DFT results

* AlB2-type hafnium diboride: PET-OMAD-S (machine-learned potential) V/N 9.8 Å^3/atom; vs experiment: volume 9.90 Å³/atom (diffraction)
* rhombohedral Ga3AlO6 (#146): PBE+D3(BJ) V/N 9.6 Å^3/atom
* cubic ZnCd3O4 (#215): MACE-MPA-0 (machine-learned potential) V/N 15.7 Å^3/atom
* TlBiSeTe (R3m): DFT (PBEsol) V/N 31.2 Å^3/atom
* tetragonal Rb2Tl2BrCl5 (#107): MACE-MPA-0 (machine-learned potential) V/N 37.7 Å^3/atom
* cubic potassium fluoride (KF) (#225): DFT (r2SCAN) V/N 18.8 Å^3/atom; vs experiment: volume 19.11 Å³/atom (diffraction)
* trigonal Ga2PAs (#156): PET-MAD-S 1.6 (machine-learned potential) V/N 21.5 Å^3/atom
* monoclinic Ga6AlInP8 (#6): GFN1-xTB (tight binding) V/N 22.6 Å^3/atom
* trigonal Cs3CdPb2F9 (#164): PW91 V/N 21.7 Å^3/atom
* In3AlSb4 (Cm): DFT (PBE) V/N 34.8 Å^3/atom
* RuIrSi4 (R-3m): PET-OMat-S (machine-learned potential) V/N 15.5 Å^3/atom
* tetragonal Sr4Pd8As4BiSbP2 (#107): MACE-MPA-0 (machine-learned potential) V/N 21.0 Å^3/atom